Ti10Ga4Sn3 [Pmma, No. 51] / r2SCAN (remark: the magnetic order is undecided) / maximum local magnetic moment 0.60 Bohr magnetons / net magnetization 0.00 T / magnitude of the spin polarization at the Fermi level 0.00 % / energy by which FM order is favored over the best competing order -3 meV per magnetic atom
Co2RhPt [P4/mmm, No. 123] / r2SCAN / maximum local magnetic moment 2.22 Bohr magnetons / net magnetization 1.22 T / magnitude of the spin polarization at the Fermi level 54 % / energy by which FM order is favored over the best competing order 80 meV per magnetic atom
Sm3Y2Pt2Pb [P-42m] / r2SCAN (remark: 4f moments left out) / maximum local magnetic moment 0.06 Bohr magnetons / net magnetization 0.02 T / magnitude of the spin polarization at the Fermi level 0.00 % / energy by which FM order is favored over the best competing order 8 meV per magnetic atom
Zn2Fe3RhO8 [P4332, No. 212] / r2SCAN+U (remark: the magnetic order is undecided) / maximum local magnetic moment 4.01 Bohr magnetons / net magnetization 1.16 T / energy by which FM order is favored over the best competing order -1 meV per magnetic atom
Cu3WO6 [Pa-3] / r2SCAN / maximum local magnetic moment 0.62 Bohr magnetons / net magnetization 0.00 T / energy by which FM order is favored over the best competing order -19 meV per magnetic atom
FeAl8(AsO4)9 [C2, No. 5] / r2SCAN+U (remark: the magnetic order is undecided) / maximum local magnetic moment 3.83 Bohr magnetons / net magnetization 0.08 T / energy by which FM order is favored over the best competing order 0.0 meV per magnetic atom
Ni2MnGa [Fm-3m] / r2SCAN / maximum local magnetic moment 3.66 Bohr magnetons / net magnetization 1.16 T / magnitude of the spin polarization at the Fermi level 58 % / energy by which FM order is favored over the best competing order 41 meV per magnetic atom; vs observed: ordered moment = 3.05 μB (for Mn, 220 K, powder neutron diffraction), saturation magnetisation = 0.603 T (Heusler, 290 K)
NiCo2Te6 [C2/m] / r2SCAN (remark: the magnetic order is undecided) / maximum local magnetic moment 0.39 Bohr magnetons / net magnetization 0.04 T / magnitude of the spin polarization at the Fermi level 19 % / energy by which FM order is favored over the best competing order 3 meV per magnetic atom
Mg3Hf4NbN8 [P-4m2] / r2SCAN (remark: the magnetic order is undecided) / maximum local magnetic moment 0.13 Bohr magnetons / net magnetization 0.00 T / magnitude of the spin polarization at the Fermi level 0.00 % / energy by which FM order is favored over the best competing order -1 meV per magnetic atom
Co2SnSb [P-6m2, No. 187] / r2SCAN / maximum local magnetic moment 1.30 Bohr magnetons / net magnetization 0.00 T / magnitude of the spin polarization at the Fermi level 0.00 % / energy by which FM order is favored over the best competing order -10 meV per magnetic atom
MnCo2Al4 [R-3m] / r2SCAN / maximum local magnetic moment 3.17 Bohr magnetons / net magnetization 0.00 T / magnitude of the spin polarization at the Fermi level 0.00 % / energy by which FM order is favored over the best competing order -16 meV per magnetic atom
GdY2Sc3O6(O2)3 [Cm, No. 8] / r2SCAN (remark: the magnetic order is undecided) / maximum local magnetic moment 6.85 Bohr magnetons
CoNiPt2 [I4/mmm, No. 139] / r2SCAN / maximum local magnetic moment 2.20 Bohr magnetons / net magnetization 0.83 T / magnitude of the spin polarization at the Fermi level 65 % / energy by which FM order is favored over the best competing order 46 meV per magnetic atom
Mg24CrV5O30 [P1, No. 1] / r2SCAN+U / maximum local magnetic moment 3.10 Bohr magnetons / energy by which FM order is favored over the best competing order -72 meV per magnetic atom
Ba2VSe4 [P21/m, No. 11] / r2SCAN+rVV10 (remark: the magnetic order is undecided) / maximum local magnetic moment 0.96 Bohr magnetons / net magnetization 0.00 T / energy by which FM order is favored over the best competing order -1 meV per magnetic atom
Mn2FeAl3 [P4/mmm, No. 123] / r2SCAN / maximum local magnetic moment 2.83 Bohr magnetons / net magnetization 0.44 T / magnitude of the spin polarization at the Fermi level 8 % / energy by which FM order is favored over the best competing order -40 meV per magnetic atom
Co3B [I-4, No. 82] / r2SCAN / maximum local magnetic moment 1.77 Bohr magnetons / net magnetization 1.43 T / magnitude of the spin polarization at the Fermi level 61 % / energy by which FM order is favored over the best competing order 80 meV per magnetic atom; vs observed: Co3B (Pnma): ordered moment = 1.116 μB (for Co, saturation magnetization), saturation moment per atom = 0.84 μB (printed per 3d atom)
Na2VCl6 [P-3, No. 147] / r2SCAN+rVV10 (remark: the magnetic order is undecided) / maximum local magnetic moment 0.96 Bohr magnetons / net magnetization 0.05 T / energy by which FM order is favored over the best competing order 0.0 meV per magnetic atom
K8Na7RuC16 [Pm, No. 6] / r2SCAN0 / maximum local magnetic moment 1.82 Bohr magnetons / net magnetization 0.00 T / energy by which FM order is favored over the best competing order -1 meV per magnetic atom
NbVN3 [Cmcm] / r2SCAN (remark: the magnetic order is undecided) / maximum local magnetic moment 0.45 Bohr magnetons / net magnetization 0.00 T / magnitude of the spin polarization at the Fermi level 0.00 % / energy by which FM order is favored over the best competing order -2 meV per magnetic atom
SrCa3Mn8O16 [Pm] / r2SCAN+U / maximum local magnetic moment 3.32 Bohr magnetons / net magnetization 0.00 T / energy by which FM order is favored over the best competing order -33 meV per magnetic atom
CuMo2O7 [P-1, No. 2] / r2SCAN+U (remark: the magnetic order is undecided) / maximum local magnetic moment 0.68 Bohr magnetons / net magnetization 0.00 T / energy by which FM order is favored over the best competing order 0.0 meV per magnetic atom
RaMo6O12 [I4/m, No. 87] / HSE06 / maximum local magnetic moment 0.73 Bohr magnetons / net magnetization 0.00 T / energy by which FM order is favored over the best competing order -8 meV per magnetic atom
Co2IrGe3As3 [Pc, No. 7] / r2SCAN (remark: the magnetic order is undecided) / maximum local magnetic moment 0.75 Bohr magnetons / net magnetization 0.00 T / magnitude of the spin polarization at the Fermi level 0.00 % / energy by which FM order is favored over the best competing order -1 meV per magnetic atom